Simulation summary

We ran HSE06, as a correction to r2SCAN+rVV10 on the (0 0 1) facet of monoclinic YO(NO3) (yttrium oxide nitrate) (C2/m, monoclinic) (remark: the crystal distorts in a learned potential) and found that its ionization energy (HSE06) is 9.60 eV and its HSE06 electron affinity of the most stable surface is 4.37 eV.
We ran HSE06, as a correction to r2SCAN+rVV10 on rhombohedral LuCuO2 (01-12) (R-3m, rhombohedral) (against: GaAs) and found that its ionization energy (HSE06) is 5.49 eV and its HSE06 electron affinity is 1.64 eV.
We ran HSE06, as a correction to r2SCAN+rVV10 on hexagonal Li2ZnO2 (0001) (P63/mmc, hexagonal) (remark: from the mean of two faces 2.1 eV apart; the crystal distorts in a learned potential) and found that its ionization energy (HSE06) is 5.63 eV and its HSE06 electron affinity is 2.25 eV.
When tetragonal AGS (1 1 0) is calculated with HSE06, as a correction to r2SCAN+rVV10, the ionization energy (HSE06) is 6.51 eV and the HSE06 electron affinity of the most stable surface is 4.15 eV.
We ran HSE06, as a correction to r2SCAN+U+rVV10 on the (0001) surface of Ni6Mo2Sb2O17 (R32) and found that its ionization energy (HSE06) is 9.53 eV and its HSE06 electron affinity of the most stable surface is 5.53 eV.
We ran HSE06, as a correction to r2SCAN+rVV10 on tetragonal CaSnF6 (1 0 2) (P42/m, tetragonal) and found that its ionization energy (HSE06) is 11.47 eV and its HSE06 electron affinity is 4.24 eV.
We ran HSE06, as a correction to r2SCAN on the (11-20) facet of rhombohedral Ca3WO6 (tricalcium tungstate) (R3, rhombohedral) (against: GaN) (remark: a learned potential puts a cut that couldn't be used 0.31 J/m² lower) and found that its ionization energy (HSE06) is 7.39 eV and its HSE06 electron affinity is 2.30 eV.
We ran HSE06, as a correction to r2SCAN on rhombohedral NdSc(BO3)2 (01-12) (R-3, rhombohedral) (against: SiC) (remark: 4f levels left out) and found that its ionization energy (HSE06) is 8.79 eV and its HSE06 electron affinity is 2.32 eV.
We ran HSE06, with the vacuum from r2SCAN+rVV10 on the (001) surface of TlCl3 (C2/m) and found that its ionization energy (HSE06) is 8.91 eV and its HSE06 electron affinity of the most stable surface is 5.61 eV.
We ran HSE06, as a correction to r2SCAN+rVV10 on the (011) surface of RbMo2O4F5 (Pnma) (remark: about 0.5 eV more on a face of like energy; the crystal distorts in a learned potential) and found that its ionization energy (HSE06) is 8.35 eV and its HSE06 electron affinity of the most stable surface is 3.72 eV.
When orthorhombic MnInO4F2 (0 0 1) (Cmme, orthorhombic) is calculated with HSE06, as a correction to r2SCAN+rVV10 (remark: the crystal distorts in a learned potential), the ionization energy (HSE06) is 9.84 eV and the HSE06 electron affinity of the most stable surface is 6.53 eV.
We ran HSE06, as a correction to r2SCAN+rVV10 on the (0 1 0) facet of orthorhombic In(SeO4)(OH) (P212121, orthorhombic) and found that its ionization energy (HSE06) is 9.44 eV and its HSE06 electron affinity of the most stable surface is 4.79 eV.
We ran HSE06, with the vacuum from r2SCAN+rVV10 on the (1 1 1) facet of cubic Cs2HfI6 (cesium hexaiodohafnate) (Fm-3m, cubic) and found that its ionization energy (HSE06) is 6.04 eV and its HSE06 electron affinity of the most stable surface is 3.07 eV.
We ran HSE06, as a correction to r2SCAN+rVV10 on monoclinic LiCuSiS3 (1 0 0) (P21, monoclinic) (against: water) and found that its ionization energy (HSE06) is 5.80 eV and its HSE06 electron affinity is 2.71 eV.
We ran HSE06, as a correction to r2SCAN+U on rhombohedral Ca3MoO6 (11-20) (R3, rhombohedral) (against: GaAs) (remark: a learned potential puts a cut that couldn't be used 0.14 J/m² lower) and found that its ionization energy (HSE06) is 7.30 eV and its HSE06 electron affinity is 3.18 eV.
We ran HSE06, as a correction to r2SCAN+rVV10 on wurtzite manganese monoselenide (10-10) (remark: about 0.3 eV less on a face of like energy) and found that its ionization energy (HSE06) is 6.95 eV and its HSE06 electron affinity is 3.62 eV.
When the (0 0 1) facet of monoclinic BiSe2 (bismuth diselenide) (C2/m, monoclinic) is calculated with HSE06, as a correction to r2SCAN+rVV10, the ionization energy (HSE06) is 5.09 eV and the HSE06 electron affinity of the most stable surface is 3.93 eV.
We ran HSE06, as a correction to r2SCAN+rVV10 on monoclinic Bi2In4S9 (1 0 1) (P21/m, monoclinic) and found that its ionization energy (HSE06) is 5.64 eV and its HSE06 electron affinity of the most stable surface is 3.11 eV.
When rhombohedral ReSb5O12(SO4)4 (0001) (R3, rhombohedral) is calculated with HSE06, as a correction to r2SCAN+rVV10 (remark: from the mean of two unlike faces), the ionization energy (HSE06) is 10.54 eV and the HSE06 electron affinity of the most stable surface is 7.64 eV.
We ran HSE06, as a correction to r2SCAN+rVV10 on zircon-type scandium orthovanadate (1 0 0) and found that its ionization energy (HSE06) is 8.97 eV and its HSE06 electron affinity of the most stable surface is 4.80 eV.
We ran HSE06, as a correction to r2SCAN on the (100) surface of Ca2LaGa3HfSi2O14 (C2) (against: SiC) and found that its ionization energy (HSE06) is 8.30 eV and its HSE06 electron affinity is 2.44 eV.
When tetragonal RaTiN2 (0 0 1) (P4/nmm, tetragonal) is calculated with HSE06, as a correction to r2SCAN+rVV10, the ionization energy (HSE06) is 1.46 eV and the HSE06 electron affinity is -0.03 eV.
When the (1 0 0) facet of monoclinic W3O8(SO4) (P21/c, monoclinic) is calculated with HSE06, as a correction to r2SCAN+rVV10, the ionization energy (HSE06) is 10.55 eV and the HSE06 electron affinity of the most stable surface is 8.07 eV.
When the (100) surface of PbMgGa2O4(OH)4 (P-1) is calculated with HSE06, as a correction to r2SCAN+rVV10, the ionization energy (HSE06) is 8.30 eV and the HSE06 electron affinity of the most stable surface is 4.74 eV.
When monoclinic Cd3(SH)S2Cl (0 0 1) (C2/c, monoclinic) is calculated with HSE06, as a correction to r2SCAN (remark: about 1.0 eV less on a face of like energy), the ionization energy (HSE06) is 7.76 eV and the HSE06 electron affinity is 4.97 eV.
When triclinic TlIn4Al5F30 (0 0 1) (P-1, triclinic) is calculated with HSE06, as a correction to r2SCAN+rVV10 (remark: from the mean of two faces 0.5 eV apart), the ionization energy (HSE06) is 11.90 eV and the HSE06 electron affinity of the most stable surface is 5.86 eV.
We ran HSE06, as a correction to r2SCAN+rVV10 on orthorhombic Zn3Ga8O3N8HF (0 1 0) (Pmn21, orthorhombic) and found that its ionization energy (HSE06) is 8.67 eV and its HSE06 electron affinity of the most stable surface is 6.19 eV.
When the (0001) facet of hexagonal MoTe2 (molybdenum(IV) telluride) (P63/mmc, hexagonal) (against: TiO2) is calculated with HSE06, as a correction to r2SCAN+rVV10, the ionization energy (HSE06) is 4.92 eV and the HSE06 electron affinity is 3.82 eV. In experiments on the (0001) surface of MoTe2 (P63/mmc), the ionisation energy is 4.9 eV ((0001) face, photoemission). In experiments on MoTe2 (P63/mmc), the electron affinity is 4.14 eV (film, 5.6 nm, UPS valence edge combined with the Tauc gap).
We ran HSE06, as a correction to r2SCAN+rVV10 on orthorhombic BaCdSiSe4 (0 1 0) (I222, orthorhombic) and found that its ionization energy (HSE06) is 6.20 eV and its HSE06 electron affinity is 3.35 eV.
When the (0 1 0) facet of orthorhombic YAlO3 (yttrium monoaluminate) (Pbcm, orthorhombic) (against: GaAs) is calculated with HSE06, as a correction to r2SCAN (remark: about 0.7 eV less on a face of like energy), the ionization energy (HSE06) is 7.87 eV and the HSE06 electron affinity is 0.85 eV.
When orthorhombic LiMgInTe3 (1 3 0) (C2221, orthorhombic) (against: water) is calculated with HSE06, as a correction to r2SCAN+rVV10, the ionization energy (HSE06) is 6.12 eV and the HSE06 electron affinity is 3.53 eV.
When orthorhombic LiZnSnSbO6 (1 0 0) (Pnn2, orthorhombic) is calculated with HSE06, as a correction to r2SCAN+rVV10 (remark: a learned potential puts a cut that couldn't be used 0.35 J/m² lower), the ionization energy (HSE06) is 8.92 eV and the HSE06 electron affinity is 5.03 eV.